Calculated properties

Crystal, Space group, System, Functional, Result, experiment
Mn3Pd5Sn2, R-3m, -, r2SCAN, atomic volume 16.1 Å3/atom, -
ZrNiHg, Cmcm, -, r2SCAN, bulk modulus 111 GPa, -
In2GeTe, I-42d, -, QSGW, computed VBM–CBM gap 0.61 eV, -
MnFe7, I4/mmm, -, r2SCAN, net magnetization 2.79 μ_B/atom, -
rock-salt CdTe (311) surface, -, -, r2SCAN+rVV10, surface energy γ 0.53 J m-2, -
Y2(CN2)3, R-3c, (01-12) surface, r2SCAN, χ (semilocal DFT) 2.16 eV; E_vac − E_VBM (semilocal DFT) 6.58 eV, -
YPd2O4, I41/a, (211) surface, r2SCAN, surface energy γ 1.48 J m-2, -
CaCuGe2, Cmcm, -, r2SCAN, calculated density 5.42 g/cm3; E_hull (compound itself excluded from the hull) 21 meV atom⁻¹; cohesion energy 3.88 eV/atom; density of states at the Fermi energy 0.27 per eV per atom, -
Cu2CdSnTe2Se2, Fmm2, (011) surface, r2SCAN+rVV10, surface energy γ 0.47 J m-2, -
CaSn4Te5, I4/mmm, -, rev-vdW-DF2, computed VBM–CBM gap 0.35 eV, -
PdGe2 (011) surface, Pnnm, -, r2SCAN, E_vac − E_F 4.57 eV, -
Pb3TiO5, P2_1/m, neutral Vac_{O}, r2SCAN, change in net spin moment caused by a single vacancy 0.00 Bohr magnetons, -
Zr2NiGa3, Cm, -, r2SCAN, atomic volume 16.6 Å3/atom, -
Bi3AsS6, P2_1/m, -, r2SCAN+rVV10, calculated density 5.78 g/cm3; E_hull (compound itself excluded from the hull) 70 meV atom⁻¹; cohesion energy 3.21 eV/atom, -
Cu2GaAlTe4, I-4, -, HSE06 with spin-orbit coupling, minimum direct gap minus fundamental gap from HSE06 with spin-orbit coupling 0.11 eV; SOC-induced band gap narrowing (HSE06) 0.22 eV, -
CrFeP, Pnma, -, r2SCAN, atomic volume 11.4 Å3/atom, volume 11.55 Å³/atom (diffraction)
NdMg5Ni, Cmcm, -, PBEsol, bulk modulus 49 GPa, -
CuC3H2O4·H2O, Pmn21, -, r2SCAN+U+rVV10, calculated density 2.28 g/cm3; E_hull (compound itself excluded from the hull) 105 meV atom⁻¹, -
Co5Pt2, C2/m, -, r2SCAN, formation enthalpy -0.07 eV/atom, -
ZrGeSb (001) surface, P4/nmm, -, PBEsol, E_vac − E_F 4.77 eV, -
CaZnF4 (213) surface, I4_1/a, -, r2SCAN, surface energy γ 0.65 J m-2, -
Co2TiGe, Fm-3m, -, r2SCAN, modulus of elasticity in shear 99 GPa; elastic modulus (E) 256 GPa, -
NZP-type BaTi4(PO4)6, -, Sb_{Ti}, "the study of a defect (r2SCAN, along one configuration coordinate)", defect emission linewidth (FWHM) at T = 300 K 0.76 eV; defect Huang-Rhys factor S 8.0, -
Tl2Cu2SnTe4, Fmm2, -, HSE06, N_v*K* for holes (HSE06) 2.9; m_h* in the lightest direction (HSE06) 0.19 mₑ; HSE06-calculated hole mass m_h along the highest-mass direction 1.56 mₑ; minimum vertical separation between the two highest valence bands near the VBM (HSE06) 0.10 eV; assured p-type complexity factor at the HSE06 level 2.8; assured hole density-of-states effective mass (HSE06) 0.89 mₑ, -